First-principles data

Formula & Symmetry & System & Method & Result & observed \\
\hline
rock-salt zirconium(IV) carbide & Fm$\bar{3}$m & +0.75% biaxial strain in the (001) plane & DFT-PBEsol & density 6.658 g/cm³; mean distance to the nearest neighbour 2.327 Å; shortest distance from C to its first shell of neighbours 2.327 Å; longest distance from C to its first shell of neighbours 2.352 Å; strain normal to the (001) plane -0.317 % & unstrained ZrC (Fm-3m): density 6730 kg/m³, or 6.73 g/cm³ \\
intermetallic NiRuAl$_2$ & Fm$\bar{3}$m & - & DFT-PBEsol & density 7.125 g/cm³; mean distance to the nearest neighbour 2.529 Å; lattice constant a 5.841 Å; mean distance from Ru to its 8 nearest neighbours 2.529 Å; mean distance from Ni to its 8 nearest neighbours 2.529 Å & - \\
ordered CaSe$_{0.75}$S$_{0.25}$ & Pm$\bar{3}$m & - & DFT-PBEsol & density 3.616 g/cm³; mean distance to the nearest neighbour 2.910 Å; lattice constant a 5.820 Å; mean distance from S to its 6 nearest neighbours 2.910 Å; mean distance from Se to its 6 nearest neighbours 2.910 Å & - \\
Zr$_2$VCN$_2$ & P3m1 & - & DFT-r2SCAN & density 6.769 g/cm³; mean distance to the nearest neighbour 2.198 Å; lattice constant a 3.193 Å; lattice constant c 7.596 Å; mean distance from the Zr site to its 6 nearest neighbours 2.271 Å & - \\
ordered Zr$_{0.5}$Ti$_{0.5}$N & P$\bar{6}$m2 & - & DFT-PBEsol & density 6.575 g/cm³; mean distance to the nearest neighbour 2.175 Å; lattice constant a 3.045 Å; lattice constant c 5.255 Å; mean distance from the Zr site to its 6 nearest neighbours 2.237 Å & - \\
zinc-blende AlAs & F-43m & - & DFT-PBEsol & density 3.705 g/cm³; mean distance to the nearest neighbour 2.457 Å; lattice constant a 5.674 Å; mean distance from the As site to its 4 nearest neighbours 2.457 Å & density 3.76 g/cm³ (zincblende, calculated from lattice parameter), a = 5.662 Å \\
beta-dimagnesium silicide & - & +3% uniaxial strain along [001] & DFT-PBEsol & density 1.974 g/cm³; mean distance to the nearest neighbour 2.758 Å; shortest distance from Si to its first shell of neighbours 2.758 Å; longest distance from Si to its first shell of neighbours 2.758 Å; mean transverse strain -0.477 % & unstrained Mg2Si (Fm-3m): density 1.94 g/cm³ (300 K) \\
Heusler ScCu$_2$Al & - & - & DFT-PBEsol & density 5.729 g/cm³; mean distance to the nearest neighbour 2.656 Å; lattice constant a 6.133 Å; mean distance from the Al site to its 8 nearest neighbours 2.656 Å & a = 6.199 Å \\
alpha-elemental tantalum & - & -0.5% biaxial strain in the (001) plane & DFT-PBEsol & density 17.07 g/cm³; mean distance to the nearest neighbour 2.838 Å; shortest distance from Ta to its first shell of neighbours 2.838 Å; longest distance from Ta to its first shell of neighbours 2.838 Å; strain normal to the (001) plane 0.612 % & unstrained Ta (Im-3m): density 16.6 g/cm³ (at STP) \\
lead zinc telluride Pb$_2$ZnTe$_3$ & P$\bar{3}$m1 & - & DFT-PBEsol & density 8.078 g/cm³; mean distance to the nearest neighbour 3.043 Å; lattice constant a 4.341 Å; lattice constant c 10.87 Å; mean distance from the Zn site to its 6 nearest neighbours 2.908 Å & - \\
ordered Hf$_{0.5}$Ti$_{0.5}$B & P4/mmm & - & DFT-PBEsol & density 8.174 g/cm³; mean distance to the nearest neighbour 2.322 Å; lattice constant a 3.293 Å; lattice constant c 4.645 Å; mean distance from the B site to its 6 nearest neighbours 2.327 Å & - \\
zinc-blende beryllium telluride & - & +2.4% biaxial strain in the (110) plane & DFT-PBEsol & density 4.956 g/cm³; mean distance to the nearest neighbour 2.445 Å; shortest distance from Te to its first shell of neighbours 2.445 Å; longest distance from Te to its first shell of neighbours 2.475 Å; strain normal to the (110) plane -1.079 % & unstrained BeTe (F-43m): density 5.09 g/cm³ \\
rutile-type PdF2 & P42/mnm & - & DFT-PBEsol & density 5.939 g/cm³; lattice constant a 4.828 Å; lattice constant c 3.464 Å; mean distance from the Pd site to its 6 nearest neighbours 2.150 Å & density 5.76 g/cm³ (tetragonal, 298 K), a = 4.931, c = 3.367 Å (rutile) \\
lutetium hafnium boride LuHf$_2$B$_6$ & R$\bar{3}$m & - & DFT-PBEsol & density 10.95 g/cm³; mean distance to the nearest neighbour 2.049 Å; lattice constant a 5.462 Å; lattice constant c 10.51 Å; mean distance from Lu to its 12 nearest neighbours 2.530 Å; mean distance from Hf to its 12 nearest neighbours 2.525 Å & - \\
rock-salt rubidium fluoride & Fm$\bar{3}$m & - & DFT-PBEsol & density 3.935 g/cm³; mean distance to the nearest neighbour 2.804 Å; lattice constant a 5.608 Å; mean distance from the F site to its 6 nearest neighbours 2.804 Å & density 3.74 g/cm³ (rock-salt), a = 5.652 Å (fcc, 298 K) \\
zinc-blende ZnS & - & +1.5% biaxial strain in the (001) plane & DFT-PBEsol & density 4.159 g/cm³; mean distance to the nearest neighbour 2.330 Å; shortest distance from S to its first shell of neighbours 2.330 Å; longest distance from S to its first shell of neighbours 2.330 Å; strain normal to the (001) plane -1.842 % & unstrained ZnS (β, F-43m): density 4.09 g/cm³ (300 K) \\
NaCl-type yttrium monosulphide & - & -0.8% biaxial strain in the (001) plane & DFT-PBEsol & density 5.013 g/cm³; mean distance to the nearest neighbour 2.707 Å; shortest distance from S to its first shell of neighbours 2.707 Å; longest distance from S to its first shell of neighbours 2.733 Å; strain normal to the (001) plane 0.143 % & unstrained YS (cubic, Fm-3m): density 4.92 g/cm³ \\
fcc copper & - & -1.5% biaxial strain in the (001) plane & DFT-PBEsol & density 9.444 g/cm³; mean distance to the nearest neighbour 2.481 Å; shortest distance from Cu to its first shell of neighbours 2.481 Å; longest distance from Cu to its first shell of neighbours 2.524 Å; strain normal to the (001) plane 1.903 % & unstrained Cu (Fm-3m): density 8960 kg/m³ (at STP) \\
intermetallic PtCuAl$_4$ & I422 & - & DFT-PBEsol & density 6.656 g/cm³; mean distance to the nearest neighbour 2.561 Å; lattice constant a 6.087 Å; lattice constant c 4.936 Å; mean distance from the Pt site to its 10 nearest neighbours 2.580 Å & - \\
ordered K$_{0.25}$Na$_{0.75}$Cl & Pm$\bar{3}$m & - & DFT-PBEsol & density 2.115 g/cm³; mean distance to the nearest neighbour 2.905 Å; lattice constant a 5.810 Å; mean distance from Na to its 6 nearest neighbours 2.905 Å; mean distance from K to its 6 nearest neighbours 2.905 Å & - \\
B$_4$C$_3$ & R$\bar{3}$m & - & DFT-PBEsol & density 2.997 g/cm³; mean distance to the nearest neighbour 1.613 Å; lattice constant a 2.704 Å; lattice constant c 20.80 Å; mean distance from the B site to its 4 nearest neighbours 1.684 Å & - \\
intermetallic LiCu & P4/mmm & - & DFT-PBEsol & density 4.745 g/cm³; mean distance to the nearest neighbour 2.512 Å; mean distance from Li to its 12 nearest neighbours 2.598 Å; mean distance from Cu to its 12 nearest neighbours 2.598 Å & - \\
rock-salt sodium bromide & Fm$\bar{3}$m & - & DFT-PBEsol & density 3.277 g/cm³; mean distance to the nearest neighbour 2.965 Å; lattice constant a 5.930 Å; mean distance from the Br site to its 6 nearest neighbours 2.965 Å & density 3.2 g/cm³ (cubic, 298 K), a = 5.977 Å (NaCl structure, 299 K) \\
NaLi7Se4 & P-43m & - & DFT-PBEsol & density 2.871 g/cm³; mean distance to the nearest neighbour 2.598 Å; lattice constant a 6.074 Å; mean distance from Li to its 4 nearest neighbours 2.617 Å; mean distance from Na to its 4 nearest neighbours 2.728 Å & - \\